Simulation summary

Within SevenNet-l3i5 (machine-learned potential), Ca4OS3 (Pmn21) is found to have a volume of 25.4 Å³/atom.

Within AM05, GaAl4As5 (I-4) is found to have a volume of 23.0 Å³/atom.

rhombohedral Cs2PbSeSO8 (#160) was studied in MACE-MPA-0 (machine-learned potential), where its volume equals 18.5 Å³/atom.

Within PET-MAD-S 1.6 (machine-learned potential), Na8SF6 (R-3) is found to have a volume of 15.4 Å³/atom.

rhombohedral Y2CuTe (#160) was studied in PET-OMat-S (machine-learned potential), where its volume equals 26.8 Å³/atom.

cubic NiIr3 (#221) was studied in MACE-MPA-0 (machine-learned potential), where its volume equals 13.8 Å³/atom.

Within BEEF-vdW, Sn5S2Se3 (I4/mmm) is found to have a volume of 27.6 Å³/atom.

Within SevenNet-l3i5 (machine-learned potential), tetragonal AgMn2TlTe4 (#121) is found to have a volume of 33.8 Å³/atom.

rhombohedral ZnHfO3 (#161) was studied in PBEsol+U, where its volume equals 11.5 Å³/atom.

orthorhombic ordered Ta0.5Nb1.5Ni (#38) (-1.6% biaxial strain in the (100) plane) was studied in r2SCAN, where its volume equals 15.3 Å³/atom.

B11 TiAu (P4/nmm) was studied in PET-OMat-S (machine-learned potential), where its volume equals 17.1 Å³/atom. Experimentally, TiAu (Pm-3m) has a volume of 17.23 Å³/atom (diffraction).

Pb5Se4Te (R3m) was studied in PBEsol, where its volume equals 31.6 Å³/atom.

B3N2P (I-4m2) (-2.4% uniaxial strain along [110]) was studied in r2SCAN, where its volume equals 7.6 Å³/atom.

Within vdW-DF-C09, trigonal PtCu2 (#164) is found to have a volume of 12.9 Å³/atom.

Within LDA+SOC, tetragonal Li2TlPO4 (#121) (-1% uniaxial strain along [100]) is found to have a volume of 11.8 Å³/atom.

tetragonal Zr4PtAu (#123) was studied in SOGGA, where its volume equals 19.8 Å³/atom.